DFT results

According to r2SCAN, rhombohedral HfNbCN [R3m] has a density of electronic states g(E) within roughly 0.2 eV on either side of the Fermi level of 0.326 states/eV per atom and an average vF of 6.803 10⁵ m/s.
According to r2SCAN, wolfram has a density of electronic states g(E) within roughly 0.2 eV on either side of the Fermi level of 0.392 states/eV per atom and an average vF of 8.545 10⁵ m/s.
According to rVV10, rock-salt indium(III) nitride (remark: doubtful) has a density of electronic states g(E) within roughly 0.2 eV on either side of the Fermi level of 0.032 states/eV per atom.
According to r2SCAN, tetragonal VWGe2Si2 [P4/mmm] (+2% biaxial strain in the (001) plane, other dimensions held) has a density of electronic states g(E) within roughly 0.2 eV on either side of the Fermi level of 0.340 states/eV per atom, a strain energy per atom of 14.24 meV per atom and a mean in-plane stress (negative in compression) of 8.101 GPa.
At the LDA level, orthorhombic VTaSi2 [Pmmm] (at 10 GPa) shows a density of electronic states g(E) within roughly 0.2 eV on either side of the Fermi level of 0.584 states/eV per atom.
According to PBEsol, trigonal Co2Pd [P-3m1] (-1% biaxial strain in the (0001) plane) has a density of electronic states g(E) within roughly 0.2 eV on either side of the Fermi level of 0.825 states/eV per atom, an average vF of 3.924 10⁵ m/s, a spin polarisation in the vicinity of the Fermi level of -57.50 %, a maximum spin magnetic moment on a single atom of 1.738 Bohr magnetons, a strain energy per atom of 3.540 meV per atom and a mean in-plane stress (negative in compression) of -4.763 GPa.
According to PBE, ZrTl [P4/nmm] has a density of electronic states g(E) within roughly 0.2 eV on either side of the Fermi level of 1.190 states/eV per atom and an average vF of 3.073 10⁵ m/s.
According to RPBE, cubic MoIr [Pm-3m] has a density of electronic states g(E) within roughly 0.2 eV on either side of the Fermi level of 2.018 states/eV per atom, an average vF of 3.833 10⁵ m/s and a total energy with respect to the P-3m1 structure of 217.0 meV per atom.
According to vdW-DF-C09, an ultrathin sheet of WHfSe4 has a density of electronic states g(E) within roughly 0.2 eV on either side of the Fermi level of 0.509 states/eV per atom.
At the optB88-vdW level, α-zirconium monosilicide (+1.5% biaxial strain in the (010) plane) shows a density of electronic states g(E) within roughly 0.2 eV on either side of the Fermi level of 0.282 states/eV per atom.
At the LAK level, rhombohedral InAlNSb [R3m] (at 4 GPa) shows a density of electronic states g(E) within roughly 0.2 eV on either side of the Fermi level of 0.174 states/eV per atom.
According to PBE, CsCl-type CoFe has a density of electronic states g(E) within roughly 0.2 eV on either side of the Fermi level of 0.719 states/eV per atom, a spin polarisation in the vicinity of the Fermi level of -62.28 % and a maximum spin magnetic moment on a single atom of 2.749 Bohr magnetons. As measured, it has an ordered moment of 2.9 μB (for Fe).
At the LDA level, orthorhombic Pb2HgSe3 [Immm] (remark: doubtful) shows a density of electronic states g(E) within roughly 0.2 eV on either side of the Fermi level of 0.131 states/eV per atom.
At the PBEsol level, Ni5Ga3 [Cmmm] shows a density of electronic states g(E) within roughly 0.2 eV on either side of the Fermi level of 0.470 states/eV per atom.
At the PBEsol+D3 level, trigonal AgAuO2 [P-3m1] shows a density of electronic states g(E) within roughly 0.2 eV on either side of the Fermi level of 0.593 states/eV per atom and an average vF of 2.693 10⁵ m/s.
At the revPBE level, tetragonal FePt2Ni [P4/mmm] shows a density of electronic states g(E) within roughly 0.2 eV on either side of the Fermi level of 0.785 states/eV per atom, an average vF of 3.686 10⁵ m/s, a spin polarisation in the vicinity of the Fermi level of -54.71 % and a maximum spin magnetic moment on a single atom of 3.259 Bohr magnetons.
According to PBEsol, rhombohedral MgTi [R-3m] has a density of electronic states g(E) within roughly 0.2 eV on either side of the Fermi level of 0.799 states/eV per atom and an average vF of 2.717 10⁵ m/s.
According to PBE, YMg3Si2 [P6/mmm] (at 1 GPa) has a density of electronic states g(E) within roughly 0.2 eV on either side of the Fermi level of 0.470 states/eV per atom.
At the PBE level, hexagonal CoAg [P-6m2] (-2% uniaxial strain along [11-20]) shows a density of electronic states g(E) within roughly 0.2 eV on either side of the Fermi level of 0.976 states/eV per atom, an average vF of 3.443 10⁵ m/s, a spin polarisation in the vicinity of the Fermi level of -69.87 %, a maximum spin magnetic moment on a single atom of 1.814 Bohr magnetons, a strain energy per atom of 3.318 meV per atom and a uniaxial stress σ (positive in tension) of -3.689 GPa.
At the WC level, monoclinic ordered TiW0.5Mo0.5Si2 [Pm] (+3% biaxial strain in the (001) plane, other dimensions held) shows a density of electronic states g(E) within roughly 0.2 eV on either side of the Fermi level of 0.488 states/eV per atom.
At the r2SCAN level, FeB [Pnma] (+2.4% uniaxial strain along [010]) shows a density of electronic states g(E) within roughly 0.2 eV on either side of the Fermi level of 0.628 states/eV per atom, a spin polarisation in the vicinity of the Fermi level of -28.71 % and a maximum spin magnetic moment on a single atom of 1.818 Bohr magnetons. Experiment gives unstrained FeB (Pnma) an ordered moment of 1.1 μB (for Fe, 4 K, magnetisation).
At the PBE level, orthorhombic ordered Hf0.5Zr0.5B [Pmc21] shows a density of electronic states g(E) within roughly 0.2 eV on either side of the Fermi level of 0.541 states/eV per atom.
At the optB88-vdW level, monoclinic IrPt3GeSi3 [Pm] shows a density of electronic states g(E) within roughly 0.2 eV on either side of the Fermi level of 0.273 states/eV per atom.
According to PBEsol, orthorhombic FePtNi2 [Pmma] (+1.2% uniaxial strain along [100]) has a density of electronic states g(E) within roughly 0.2 eV on either side of the Fermi level of 0.800 states/eV per atom, a spin polarisation in the vicinity of the Fermi level of -56.28 %, a maximum spin magnetic moment on a single atom of 2.976 Bohr magnetons, a strain energy per atom of 1.377 meV per atom and a uniaxial stress σ (positive in tension) of 3.235 GPa.
According to PBEsol, hexagonal AgBGe [P63/mmc] has a density of electronic states g(E) within roughly 0.2 eV on either side of the Fermi level of 0.149 states/eV per atom.
According to PBE, ZnSiN2 [P-6m2] has a density of electronic states g(E) within roughly 0.2 eV on either side of the Fermi level of 0.274 states/eV per atom and an average vF of 5.268 10⁵ m/s.
According to PBE, an ultrathin sheet of NbMoS4 has a density of electronic states g(E) within roughly 0.2 eV on either side of the Fermi level of 0.482 states/eV per atom.
According to PBEsol, Pb2BiNbO6 [P4/mmm] (at 6 GPa) has a density of electronic states g(E) within roughly 0.2 eV on either side of the Fermi level of 0.230 states/eV per atom.
According to PBE, tetragonal YGa3Te4 [I422] has a density of electronic states g(E) within roughly 0.2 eV on either side of the Fermi level of 0.338 states/eV per atom.
At the optB86b-vdW level, hexagonal triiron silicide [P63/mmc] shows a density of electronic states g(E) within roughly 0.2 eV on either side of the Fermi level of 1.187 states/eV per atom, a spin polarisation in the vicinity of the Fermi level of -0.30 % and a maximum spin magnetic moment on a single atom of 1.551 Bohr magnetons. In experiments on Fe3Si (Fm-3m), the ordered moment is 1.2 μB (for Fe).
According to PBEsol, trigonal InGaNAs [P3m1] (+2.4% biaxial strain in the (0001) plane, other dimensions held) has a density of electronic states g(E) within roughly 0.2 eV on either side of the Fermi level of 0.309 states/eV per atom, an average vF of 4.043 10⁵ m/s and a mean in-plane stress (negative in compression) of 2.938 GPa.
At the PBEsol level, orthorhombic CuPd5P2As2 [Fmm2] (+2.4% biaxial strain in the (010) plane, other dimensions held) shows a density of electronic states g(E) within roughly 0.2 eV on either side of the Fermi level of 0.641 states/eV per atom, a strain energy per atom of 14.96 meV per atom and a mean in-plane stress (negative in compression) of 5.416 GPa.